* Ru3Co6Cu5 (No. 156): GGA-PBE (remark: doubtful: it includes the strain energy of another functional's geometry) formation enthalpy 0.2 eV atom⁻¹
* CrFeO3 (No. 161): GGA-PBEsol maximum local spin moment 3.576 μ_B
* w-BN, +3% biaxial strain in the (0001) plane: GGA-PBEsol volume per atom 6 A^3/atom [measured: unstrained BN (F-43m): volume 5.91 Å³/atom (diffraction)]
* Pd5Hg (No. 156), +1% biaxial strain in the (11-20) plane: GGA-PBE volume per atom 16 A^3/atom
* ordered Ge0.5625Si0.4375 (No. 6), -2.4% biaxial strain in the (100) plane: GGA-PBEsol mean biaxial stress (tension positive) -4.513 GPa
* ordered Ba0.5Ca1.5AlNbO6 (No. 107): SevenNet-l3i5 (machine-learned potential) frequency of the lowest Γ-point optical mode (negative values denote imaginary frequencies) -167.9 1/cm
* K6MnSe4 (No. 186), spins alternating (0001) planes: GGA-PBE magnetic moment per atom 0.0 μB per atom
* In4Ga2P5As (Pm), -1% biaxial strain in the (100) plane: PET-OMAD-S (machine-learned potential) volume per atom 24 A^3/atom